Computed values

[r2SCAN+U] Bi7Ni2Fe3O18 (space group P3): maximum local moment m_max = 3.92 μB, net magnetization = 0.00 T, E(lowest non-FM order) − E(FM) = -131 meV per magnetic atom
[r2SCAN+U] Li6AlCrO4F4 (space group R3m) (remark: the magnetic order is undecided): maximum local moment m_max = 2.38 μB, net magnetization = 0.00 T
[r2SCAN+U] LiNi3O4 (space group C2/m): maximum local moment m_max = 1.66 μB, net magnetization = 0.17 T, E(lowest non-FM order) − E(FM) = -77 meV per magnetic atom
[r2SCAN] Y2NiO2 (space group I4/mmm) (remark: the magnetic order is undecided): maximum local moment m_max = 0.59 μB, net magnetization = 0.00 T, magnitude of the spin polarization at the Fermi level = 0.0 %, E(lowest non-FM order) − E(FM) = -2 meV per magnetic atom
[r2SCAN+rVV10] Gd2SnS2I4 (space group P-3m1): maximum local moment m_max = 6.97 μB, net magnetization = 0.00 T, E(lowest non-FM order) − E(FM) = -1 meV per magnetic atom
[r2SCAN] ordered Zr0.5Ti0.5Nb3 (space group R-3m) (remark: the magnetic order is undecided): maximum local moment m_max = 0.70 μB, net magnetization = 0.11 T, magnitude of the spin polarization at the Fermi level = 9 %, E(lowest non-FM order) − E(FM) = 0.0 meV per magnetic atom
[r2SCAN] CrSiP (space group C2/m): maximum local moment m_max = 0.67 μB, net magnetization = 0.00 T, E(lowest non-FM order) − E(FM) = -34.5 meV per magnetic atom
[r2SCAN] KMn2SbSe (space group I4mm): maximum local moment m_max = 4.08 μB, net magnetization = 0.00 T, E(lowest non-FM order) − E(FM) = -382 meV per magnetic atom
[r2SCAN] Hf2S3 (space group R3m) (remark: the magnetic order is undecided): maximum local moment m_max = 0.24 μB, net magnetization = 0.17 T, magnitude of the spin polarization at the Fermi level = 20 %, E(lowest non-FM order) − E(FM) = 1 meV per magnetic atom
[r2SCAN] ScCuH2 (space group P4/mmm): maximum local moment m_max = 0.20 μB, net magnetization = 0.11 T, magnitude of the spin polarization at the Fermi level = 0.0 %, E(lowest non-FM order) − E(FM) = 7 meV per magnetic atom
[r2SCAN] Rh2FeGa (space group Fm-3m): maximum local moment m_max = 3.42 μB, net magnetization = 0.97 T, magnitude of the spin polarization at the Fermi level = 76 %, E(lowest non-FM order) − E(FM) = 38 meV per magnetic atom
[r2SCAN+U] perovskite FeTiO3 (space group Pnma): maximum local moment m_max = 3.42 μB, net magnetization = 0.00 T, E(lowest non-FM order) − E(FM) = -18 meV per magnetic atom; vs experimental value: FeTiO3 (R-3): ordered moment = 4 μB (for Fe, approximate, neutron diffraction)
[r2SCAN] ZrVGe (space group P4/nmm): maximum local moment m_max = 0.93 μB, net magnetization = 0.00 T, magnitude of the spin polarization at the Fermi level = 0.0 %, E(lowest non-FM order) − E(FM) = -12 meV per magnetic atom
[r2SCAN] VFeSb (space group F-43m): maximum local moment m_max = 1.81 μB, net magnetization = 0.00 T, magnitude of the spin polarization at the Fermi level = 97 %
[r2SCAN+rVV10] FeInSe2 (space group C2/m): maximum local moment m_max = 3.30 μB, net magnetization = 0.00 T, E(lowest non-FM order) − E(FM) = -13.8 meV per magnetic atom
[r2SCAN] LiUSiO5 (space group P21/c): maximum local moment m_max = 0.89 μB, net magnetization = 0.00 T, E(lowest non-FM order) − E(FM) = -3.8 meV per magnetic atom
[r2SCAN] LiCrSe2 (space group Pnnm) (remark: the magnetic order is undecided): maximum local moment m_max = 2.94 μB, net magnetization = 0.49 T, magnitude of the spin polarization at the Fermi level = 97 %, E(lowest non-FM order) − E(FM) = -0.1 meV per magnetic atom
[r2SCAN] LiSc2In (space group Fm-3m) (remark: the magnetic order is undecided): maximum local moment m_max = 0.22 μB, net magnetization = 0.10 T, magnitude of the spin polarization at the Fermi level = 20 %, E(lowest non-FM order) − E(FM) = 3 meV per magnetic atom
[r2SCAN+rVV10] AuCrSe2 (space group R-3m): maximum local moment m_max = 2.86 μB, net magnetization = 0.00 T, E(lowest non-FM order) − E(FM) = -4.1 meV per magnetic atom
[r2SCAN+rVV10] K2NbOBr4 (space group P4mm): maximum local moment m_max = 0.36 μB, net magnetization = 0.00 T, E(lowest non-FM order) − E(FM) = -5 meV per magnetic atom
[r2SCAN] cobalt ditelluride (space group Pa-3): maximum local moment m_max = 1.13 μB, net magnetization = 0.18 T, magnitude of the spin polarization at the Fermi level = 86 %, E(lowest non-FM order) − E(FM) = 118.8 meV per magnetic atom
[r2SCAN] YbSc3 (space group Pm-3m): maximum local moment m_max = 0.61 μB, net magnetization = 0.30 T, magnitude of the spin polarization at the Fermi level = 66 %, E(lowest non-FM order) − E(FM) = 7.1 meV per magnetic atom
[r2SCAN] Tc5Si3 (space group Pbam) (remark: the magnetic order is undecided): maximum local moment m_max = 0.38 μB, net magnetization = 0.00 T, magnitude of the spin polarization at the Fermi level = 0.0 %, E(lowest non-FM order) − E(FM) = -1.5 meV per magnetic atom
[r2SCAN+rVV10] ScCo2 (space group Fd-3m): maximum local moment m_max = 1.51 μB, net magnetization = 0.60 T, magnitude of the spin polarization at the Fermi level = 61 %, E(lowest non-FM order) − E(FM) = 72 meV per magnetic atom
[r2SCAN] Sc2ZrIn (space group P4/mmm): maximum local moment m_max = 0.83 μB, net magnetization = 0.30 T, magnitude of the spin polarization at the Fermi level = 12 %, E(lowest non-FM order) − E(FM) = 16.2 meV per magnetic atom
[r2SCAN+rVV10] ZrTiSb (space group I4/mmm) (remark: the magnetic order is undecided): maximum local moment m_max = 0.12 μB, net magnetization = 0.03 T, magnitude of the spin polarization at the Fermi level = 13 %, E(lowest non-FM order) − E(FM) = 1 meV per magnetic atom
[r2SCAN] Co3Cu2Be2Ga2 (space group I4/mmm): maximum local moment m_max = 0.66 μB, net magnetization = 0.00 T, magnitude of the spin polarization at the Fermi level = 0.0 %, E(lowest non-FM order) − E(FM) = -11 meV per magnetic atom
[r2SCAN+U] CdMn2O3 (space group Imm2): maximum local moment m_max = 4.01 μB, net magnetization = 0.00 T, E(lowest non-FM order) − E(FM) = -91 meV per magnetic atom
[r2SCAN] L21 Fe2CoSi (space group Fm-3m): maximum local moment m_max = 2.35 μB, net magnetization = 1.70 T, magnitude of the spin polarization at the Fermi level = 51 %, E(lowest non-FM order) − E(FM) = 118 meV per magnetic atom; vs experimental value: saturation moment per atom = 1.3 μB (polycrystal, 1.8 K, SQUID saturation magnetization)
[r2SCAN+U] ilmenite-type NiMnO3: maximum local moment m_max = 2.57 μB, net magnetization = 0.25 T, E(lowest non-FM order) − E(FM) = -62 meV per magnetic atom; vs experimental value: ordered moment = 2.2 μB (for Mn, neutron diffraction), saturation magnetisation = 0.126 T (ilmenite, 298 K)
[r2SCAN+rVV10] La5Ge3 (space group P63/mcm): maximum local moment m_max = 0.15 μB, net magnetization = 0.07 T, magnitude of the spin polarization at the Fermi level = 27 %, E(lowest non-FM order) − E(FM) = 6 meV per magnetic atom
[r2SCAN] orthorhombic rhenium dioxide: maximum local moment m_max = 0.33 μB, net magnetization = 0.00 T, E(lowest non-FM order) − E(FM) = -25 meV per magnetic atom